{"formula": "Sn3S2Se4", "sg": "Cm, monoclinic", "case": "2D slab, number of layers: 2", "xc": "HSE06@PBE", "remark": "doubtful", "electron affinity [eV]": 5.0}
{"formula": "alpha-quartz SiO2", "sg": "P3121", "case": "(0001) surface, 10.9 Å film", "xc": "GGA-PBEsol", "electron affinity [eV]": 4.6, "experiment": "SiO2 (amorphous): electron affinity 0.9 eV (300 K, approximate)"}
{"formula": "PtSe2", "case": "2D slab", "xc": "HSE06@PBE", "electron affinity [eV]": 4.2}
{"formula": "As4P3Br3", "sg": "Cm, monoclinic", "case": "2D slab, number of layers: 2", "xc": "LDA", "remark": "doubtful", "electron affinity [eV]": 4.9}
{"formula": "ZrO2(010) surface", "sg": "Pnma, orthorhombic", "case": "8.0 Å thin film", "xc": "GGA-PBEsol", "electron affinity [eV]": 2.7, "experiment": "ZrO2 (phase not stated): electron affinity 2.07 eV"}
{"formula": "GeSi2N4", "sg": "P21/m", "case": "(010) surface, 5.9 Å film", "xc": "HSE06@PBE", "electron affinity [eV]": 4.0}
{"formula": "Cd2HgSeTe2(010) surface", "sg": "Imm2, orthorhombic", "case": "9.2 Å thin film", "xc": "LDA", "electron affinity [eV]": 4.4}
{"formula": "SiC(010) surface", "sg": "Cm, monoclinic", "case": "5.8 Å thin film", "xc": "RPBE", "electron affinity [eV]": 4.5, "experiment": "SiC (4H, P63mc): electron affinity 3.2 eV"}
{"formula": "InGa2P2As(100) surface", "sg": "Imm2, orthorhombic", "case": "4.0 Å thin film", "xc": "PBE+D4", "electron affinity [eV]": 3.7}
{"formula": "AlSb", "case": "(110)-oriented film, film thickness ~9 Å", "xc": "PBEsol+D3", "electron affinity [eV]": 4.3}
{"formula": "In3Ga2P3As2(010) surface", "sg": "Imm2, orthorhombic", "case": "4.0 Å thin film", "xc": "r²SCAN", "electron affinity [eV]": 3.6}
{"formula": "Zn5SSe3Te(010) surface", "sg": "Imm2, orthorhombic", "case": "4.0 Å thin film", "xc": "GGA-PBEsol", "electron affinity [eV]": 3.4}
{"formula": "AlAs", "case": "(110)-oriented film, ≈10 Å thick, As → Sb substitution at the outermost As sites", "xc": "BLYP+D3(BJ)", "electron affinity [eV]": 3.8}
{"formula": "WS2", "sg": "P63/mmc, hexagonal", "case": "2D slab, 1-layer slab", "xc": "optB88-vdW", "electron affinity [eV]": 4.0, "experiment": "WS2 (R3m): electron affinity 3.62 eV (film, 1 layer, inverse photoemission with UPS)"}
{"formula": "ZnTe", "case": "(110)-oriented film, ≈9 Å thick, Te → S substitution at the outermost Te sites", "xc": "GGA-PBE", "electron affinity [eV]": 4.4}
{"formula": "SrCd2Sb2", "case": "(11-20)-oriented film, ≈9 Å thick, Sb → As substitution at the outermost Sb sites", "xc": "PBE+D3(BJ)", "electron affinity [eV]": 3.3}
{"formula": "InGa2PAs2(100) surface", "sg": "Imm2, orthorhombic", "case": "8.1 Å thin film", "xc": "GGA-PBEsol", "electron affinity [eV]": 4.0}
{"formula": "rock salt BaTe(110) surface", "sg": "Fm-3m, cubic", "case": "9.8 Å thin film", "xc": "GGA-PBEsol", "electron affinity [eV]": 2.6, "experiment": "BaTe (cubic, Fm-3m): electron affinity 1.43 eV (298 K)"}
{"formula": "Be3ZnSTeSe2(010) surface", "sg": "Cm, monoclinic", "case": "7.6 Å thin film", "xc": "HSE06@PBE", "electron affinity [eV]": 3.8}
{"formula": "MnPtS4", "sg": "P2/m, monoclinic", "case": "2D slab, number of layers: 2", "xc": "rev-vdW-DF2", "electron affinity [eV]": 5.8}
{"formula": "In3P2As(100) surface", "sg": "I-4m2, tetragonal", "case": "8.5 Å thin film", "xc": "GGA-PBE", "electron affinity [eV]": 4.1}
{"formula": "ordered LiCl0.5I0.5(11-20) surface", "sg": "R-3m, rhombohedral", "case": "10.0 Å thin film", "xc": "GGA-PBE", "electron affinity [eV]": 2.2}
{"formula": "beta-Si3N4(0001) surface", "case": "7.3 Å thin film", "xc": "r²SCAN", "electron affinity [eV]": 3.7, "experiment": "Si3N4 (amorphous): electron affinity 2.1 eV"}
{"formula": "BP", "sg": "P63/mmc", "case": "sheet, 2 layers", "xc": "LDA", "electron affinity [eV]": 5.1}
{"formula": "BiSeCl(010) surface", "sg": "Pnma, orthorhombic", "case": "8.3 Å thin film", "xc": "MS2", "electron affinity [eV]": 3.8}
{"formula": "monoclinic NaOH(010) surface", "sg": "P21/m, monoclinic", "case": "6.7 Å thin film", "xc": "PBE+D3(BJ)", "electron affinity [eV]": 1.5}
{"formula": "AgTlTe", "sg": "Pnma", "case": "(010) surface, 9.7 Å film", "xc": "HSE06@PBE", "electron affinity [eV]": 3.4}
{"formula": "GaSb", "case": "(110)-oriented film, film thickness ~13 Å", "xc": "HSE06@PBE", "electron affinity [eV]": 3.9}
{"formula": "ZrSn2S6", "case": "sheet", "xc": "WC", "electron affinity [eV]": 5.7}
{"formula": "wurtzite MgTe", "sg": "P63mc", "case": "(10-10) surface, 8.0 Å film", "xc": "r2SCAN+D3(BJ)", "electron affinity [eV]": 3.1}
{"formula": "SnF2", "sg": "Fm-3m", "case": "(111) surface, 10.0 Å film", "xc": "GGA-PBEsol", "electron affinity [eV]": 2.7}
{"formula": "SnS2(110) surface", "sg": "I-42d, tetragonal", "case": "9.7 Å thin film", "xc": "GGA-PBEsol", "electron affinity [eV]": 5.0, "experiment": "SnS2 (P-3m1): electron affinity 4.16 eV (single crystal, 300 K, slight surface contamination, possible band bending, XPS and IPES)"}